Simulation summary

pyrochlore Bi2Pt2O7 by DFT (r2SCAN) -> density 10.80 g/cm³, formation energy with respect to competing phases 11 meV per atom, E_coh per atom 4.23 eV per atom
Fe2Cr2As2O9 (Pbam), temperature: 300 by Boltzmann equation in r2SCAN+U -> r2SCAN+U average phonon linewidth-to-frequency ratio at room temperature 1.4 %, proportion of κ_lat due to intermode phonon tunnelling at room temperature (Boltzmann transport, r²SCAN+U) 4.00 %
monoclinic Y2Mo3O12 (C2/c), temperature: 300 by DFT (r2SCAN) -> highest directional κL at room temperature (r2SCAN) 1.52 W m-1 K-1, r2SCAN-BTE orientationally averaged lattice thermal conductivity at room temperature in the isotopically pure limit 1.45 W m-1 K-1, r2SCAN BTE 4ph share of heat-carrying phonon scattering at room temperature 14.0 %, cutoff MFP giving half of the total lattice thermal conductivity at room temperature by the BTE with the r2SCAN meta-GGA 5.7 nm, κph,a (300 K, r2SCAN BTE) 1.47 W m-1 K-1, phonon thermal conductivity along b at room temperature from r²SCAN Boltzmann transport calculations 1.52 W m-1 K-1
orthorhombic BaAg8 (Cmcm) by DFT (r2SCAN) -> E_form -0.07 eV per atom
cubic PtTl2 (Fm-3m) by DFT (r2SCAN) -> total magnetic moment per atom 0.00 μB per atom
cubic KNa2As (Fm-3m) by r2SCAN+rVV10 -> density 2.74 g/cm³, formation energy with respect to competing phases 9 meV per atom, E_coh per atom 2.08 eV per atom
Mg2GeO4 (Fd-3m) by hybrid DFT (HSE06) -> computed smallest direct gap 5.23 eV; vs lab value: Mg2GeO4 (spinel, Fd-3m): optical gap = 5.1 eV (film, spectroscopic ellipsometry)
monoclinic Cs2KSc(BO3)2 (P21) by DFT (r2SCAN) -> volume per atom 18.3 Å³/atom
monoclinic Cs3K3Pd2PtC6 (Cm) by hybrid DFT (HSE06) -> computed bandgap 2.24 eV
orthorhombic Ba2Mg3CdAs4 (C222), carriers: both by HSE06 with spin-orbit coupling where it matters, averaged at 300 K, over all directions -> average hole effective mass (HSE06) 0.39 m₀
orthorhombic InS (Pbca) by r2SCAN+rVV10 -> volume per atom 24.2 Å³/atom; vs lab value: InS (Pnnm): volume = 23.29 Å³/atom (diffraction)
trigonal AgScP2S6 (P-31c) by HSE06+D3 -> total magnetic moment per atom 0.00 μB per atom